Within PBEsol, Y3ScAl2N6 (space group Pmmm) is found to have an electron band mass of 0.20 m₀.
LaMnPO (space group P4/nmm) (P = 4 GPa) was studied in SCAN (remark: doubtful), where its harmonic mean of the directional hole effective masses equals 0.649 m₀.
rutile stannic oxide was studied in LDA, where its cell volume per atom equals 12.2 Å³/atom. Experimentally, it has a volume of 11.92 Å³/atom (diffraction).
Mg₂SnGeO₆ (space group R3) (in the unit cell of Mg₂TiGeO₆) was studied in PBE, where its calculated band gap Eg equals 3.38 eV.
B1 hafnium monocarbide (under biaxial strain of -1% in the (001) plane) was studied in RPBE, where its wavenumber of the lowest-lying optical phonon at the Brillouin zone centre (negative if imaginary) equals 404.3 cm-1.
Within PW91, YScAl₂N₄ (space group Pmm2) is found to have a harmonic mean of the directional hole effective masses of 0.427 m₀.
Within PBEsol, InAlTe₂ (space group R-3m) (uniaxial [11-20] strain of +2.4%) is found to have a calculated band gap Eg of 0.00 eV.
ScVMnCo (space group P4mm) was studied in LDA (remark: doubtful: it includes the strain energy of another functional's geometry), where its formation energy from the elements equals -0.20 eV atom⁻¹.
Sn2HfGeP4 (space group Cm) was studied in r²SCAN, where its electron band mass equals 0.53 m₀.
Within PBE, V₁₁ReB₈ (space group P2/m) is found to have a formation energy from the elements of -0.72 eV atom⁻¹.
Within r²SCAN, NbWS₄ (space group Cm) (uniaxial [010] strain of -4.5%) is found to have an electronic density of states near the Fermi level (within about 0.2 eV) of 0.457 states/eV per atom.
hexagonal tungsten disilicide (space group P6₂22) (under biaxial strain of +1% in the (11-20) plane) was studied in PET-MAD-S 1.6 (machine-learned potential) (remark: without LO-TO splitting), where its ω_max(Γ) equals 421 cm-1. In the lab, WSi2 (I4/mmm) shows a highest zone-centre phonon of 450 cm⁻¹ (film, Raman scattering).
3R-molybdenum diselenide (space group R3m) (biaxially strained by +1.5% in the (0001) plane, cell otherwise fixed) was studied in LDA (VWN), where its electron band mass equals 0.62 m₀. Experiment gives MoSe2 (1H monolayer, P63/mmc) an electron mass of 0.8 m_e (monolayer, temperature dependence of Shubnikov-de Haas oscillation amplitude).
Within PBE, Nb₂SiC (space group P4/mmm) (under biaxial strain of -2% in the (001) plane) is found to have an ε⊥ (normal to the (001) plane) of 0.740 %.
zirconium diselenide (space group Pca2₁) (P = 7.5 GPa) was studied in PBEsol, where its calculated band gap Eg equals 0.26 eV. Experiment gives ZrSe2 (1T, P-3m1) at ambient pressure a band gap of 1.2 eV.
Within r²SCAN, Co₂Ni₂SiGe (space group P3m1) (P = 2.5 GPa) is found to have an electronic density of states near the Fermi level (within about 0.2 eV) of 0.504 states/eV per atom, a spin polarisation near the Fermi level of -5.30 % and a largest local magnetic moment (spin contribution) of 1.062 Bohr magnetons.
Within r²SCAN, titania (space group P3₂21) (under biaxial strain of +1.5% in the (0001) plane) (remark: doubtful) is found to have a harmonic mean of the directional hole effective masses of 1.604 m₀. Measurements on unstrained TiO2 (anatase, I41/amd) find a hole mass of 0.8 m_e (298 K).
Within LDA, CoNiGeSi (space group Pm) (remark: doubtful: it includes the strain energy of another functional's geometry) is found to have a formation energy from the elements of -0.51 eV atom⁻¹.
Ti₃MoSi₄ (space group Pm) (uniaxial [010] strain of +2%) was studied in PET-MAD-S 1.6 (machine-learned potential), where its ΔE vs. the undeformed cell equals 2.864 meV per atom and its uniaxial stress (tension positive) equals 3.199 GPa.
Pb₃Mg₃S₂Se₄ (space group P4mm) was studied in HSE06, where its calculated lowest direct band-gap energy E_dir equals 1.598 eV.
ScBiO₃ (space group R32) was studied in HSE06, where its calculated lowest direct band-gap energy E_dir equals 3.258 eV.
La5Bi3 (space group P63/mcm) was studied in r²SCAN, where its cell volume per atom equals 34.5 Å³/atom.
ZrTiSi₂ (space group Pmmn) was studied in RPBE, where its formation energy from the elements equals -0.53 eV atom⁻¹.
Within PBEsol, CdZnMn4O8 (space group F222) (-1.5% biaxial strain in the (001) plane) is found to have a cell volume per atom of 11.1 Å³/atom.
An isolated sheet of HgGeSe₂ was studied in r2SCAN+rVV10 (remark: doubtful), where its ionisation energy equals 5.68 eV.
Within PBE, zincblende cadmium telluride is found to have a birefringence (ne − no) of 0.000.
Within vdW-DF-C09, WMo₃S₇Se (space group P3m1) is found to have a harmonic mean of the directional hole effective masses of 0.878 m₀.
Within PBEsol, YSc₄InN₆ (space group Cm) (remark: doubtful) is found to have an orientationally averaged electronic relative permittivity εr,∞ of 10.39 and a direction-averaged n(0) of 3.224.
Within PBE, tungsten semicarbide (space group P-31m) is found to have a calculated band gap Eg of 0.00 eV. As measured, W2C (hexagonal) has a band gap of 0 eV (a metal, no gap).
K₂TaBiO₆ (space group Fm-3m) (in the unit cell of K₂TaNbO₆) was studied in PBEsol (remark: doubtful: two programs disagree under PBEsol), where its wavenumber of the lowest-lying optical phonon at the Brillouin zone centre (negative if imaginary) equals -49.78 cm-1.
Ge₃Si₃N₈ (space group R-3m) was studied in rSCAN, where its harmonic mean of the directional hole effective masses equals 0.820 m₀.
Within PBE+D3(BJ), AlBNP (space group P-6m2) (+0.75% biaxial strain in the (0001) plane) is found to have a wavenumber of the lowest-lying optical phonon at the Brillouin zone centre (negative if imaginary) of 51.97 cm-1.